Calculated properties

At the HSE06 hybrid DFT level, rock-salt NaCl shows a calculated least direct gap of 6.45 eV, a density of 2.15 g/cm³ and an energy above competing phases of -482 meV/atom. Experiment gives it a band gap of 8.6 eV (NaCl structure) and a density of 2.16 g/cm³ (300 K).

At the HSEsol level, K4S5 [Cm] shows a calculated least direct gap of 2.68 eV, a density of 2.07 g/cm³ and an energy above competing phases of 57 meV/atom.

At the HSEsol level, Na2Se2 [P63/mmc] shows a calculated least direct gap of 1.42 eV, a density of 3.42 g/cm³ and an energy above competing phases of -7 meV/atom. Experimentally, Na2Se2 (P63/mmc) has a density of 3.35 g/cm³ (Li2O2 type).

At the HSE06 hybrid DFT level, CsBaBiSnTe5 [Cmc21] shows a calculated least direct gap of 0.48 eV.

According to HSE06 hybrid DFT, NaGeCl3 [R-3] has a calculated least direct gap of 4.60 eV.

At the HSE06 hybrid DFT level, wurtzite ZnS shows a calculated least direct gap of 3.44 eV. When it is measured, the band gap is 3.87 eV.

According to HSE06 hybrid DFT, green phase BaY2CuO5 has a calculated least direct gap of 3.77 eV.

According to r2SCAN+rVV10, Pb2CrI6 [P-1] has a calculated least direct gap of 1.03 eV.

According to r2SCAN meta-GGA, Rb2TaSbO6 [Fm-3m] has a calculated least direct gap of 2.91 eV.

At the PBE0 level, K2NaInF6 [Fm-3m] shows a calculated least direct gap of 8.43 eV, a density of 3.42 g/cm³ and an energy above competing phases of 11 meV/atom.

According to r2SCANh, SrBe4O5 [C2] has a calculated least direct gap of 5.87 eV, a density of 3.56 g/cm³ and an energy above competing phases of 26 meV/atom.

According to HSE06 hybrid DFT, MgBe2(PO4)2 [C2] has a calculated least direct gap of 7.64 eV and a density of 2.75 g/cm³.

According to HSE06 hybrid DFT, Au3SBr [R3m] has a calculated least direct gap of 2.96 eV.

According to HSE06 hybrid DFT, LiAg2NbSe4 [P-42m] has a calculated least direct gap of 2.11 eV.

At the HSE06 hybrid DFT level, NaLiSiN2 [Ima2] shows a calculated least direct gap of 4.58 eV and a density of 2.24 g/cm³.

At the HSE06 hybrid DFT level, ZnBe2MoN4 [Pmn21] shows a calculated least direct gap of 3.57 eV.

At the HSE06 hybrid DFT level, Rb2BeO2 [Ibam] shows a calculated least direct gap of 3.87 eV.

At the HSE06 hybrid DFT level, ordered BaTe0.5Se1.5 [P21] shows a calculated least direct gap of 1.45 eV.

According to HSE06 hybrid DFT, RbInTe2 [I4/mcm] has a calculated least direct gap of 2.17 eV.

At the r2SCAN+rVV10 level, Rb3Mo2I3Br6 [Cm] shows a calculated least direct gap of 2.09 eV.

At the r2SCAN meta-GGA level, Ra2GaTaO6 [Fm-3m] shows a calculated least direct gap of 4.46 eV.

At the HSE06 hybrid DFT level, BaMo(PO4)2 [C2/m] shows a calculated least direct gap of 1.80 eV.

At the r2SCAN+rVV10 level, MgBe2As2 [P-3m1] shows a calculated least direct gap of 2.89 eV.

At the HSE06 hybrid DFT level, MgSO4 [I41/amd] shows a calculated least direct gap of 7.95 eV and a density of 3.23 g/cm³. As measured, MgSO4 (orthorhombic) has a density of 2.93 g/cm³.

At the HSE06 hybrid DFT level, LiFe5O8 [R3m] shows a calculated least direct gap of 3.02 eV and a density of 4.72 g/cm³. When LiFe5O8 (inverse spinel) is measured, the density is 4.752 g/cm³.

At the HSE06 hybrid DFT level, KRuO4F [R3] shows a calculated least direct gap of 3.12 eV.

According to r2SCAN+rVV10, Rb2(OH)2·H2O [P1] has a calculated least direct gap of 4.19 eV.

At the HSE06 hybrid DFT level, NaSrZrSbO6 [F-43m] shows a calculated least direct gap of 5.52 eV.

According to HSE06 hybrid DFT, griceite (LiF) has a calculated least direct gap of 11.52 eV, a density of 2.67 g/cm³ and an energy above competing phases of -761 meV/atom. In the lab, it shows a band gap of 14.2 eV and a density of 2.64 g/cm³ (single crystal, 295.4 K).

According to HSE06 hybrid DFT, AgBS3 [Pna21] has a calculated least direct gap of 2.34 eV.

According to HSE06 hybrid DFT, MnCN2 [R-3m] has a calculated least direct gap of 3.83 eV.

According to DFT (PBE), LuOCl [P4/nmm] has a calculated least direct gap of 4.54 eV.